Simulation summary

[DFT (PBE)] Re₂MoO₉ [P4/mmm], uniaxially strained by -3% along [110], zero transverse strain (remark: doubtful): energy relative to the unstrained cell = 16.38 meV/atom
[DFT (PBE)] AgAl [R3̄m], initial space group R3̄m: volume = 17.0 Å³ per atom [experimental value: volume = 17.18 Å³/atom (diffraction)]
[PBE+U] Ta₂Co₂O₆F [Fd3̄m]: lattice constant a = 10.09 Å
[DFT-LDA] NaZrS₂ [R3m]: elastic Debye temperature = 388.4 K
[r2SCAN meta-GGA] δ-WN [P-6m2], -0.5% uniaxial strain along [1-100]: volume = 10.2 Å³ per atom [experimental value: unstrained WN (P-6m2): volume = 10.23 Å³/atom (diffraction)]
[DFT (PBEsol)] GeSi₃ [R3]: lattice constant a = 6.690 Å, lattice constant c = 19.15 Å, density = 3.159 g/cm³, mean distance to the nearest neighbour = 2.360 Å
[DFT-LDA] SrCaVO₄ [I4mm]: volume = 11.8 Å³ per atom
[DFT (PBE)] HgZnTe₂ [P3m1]: lowest optical phonon at the zone centre (negative if imaginary) = 24.24 cm⁻¹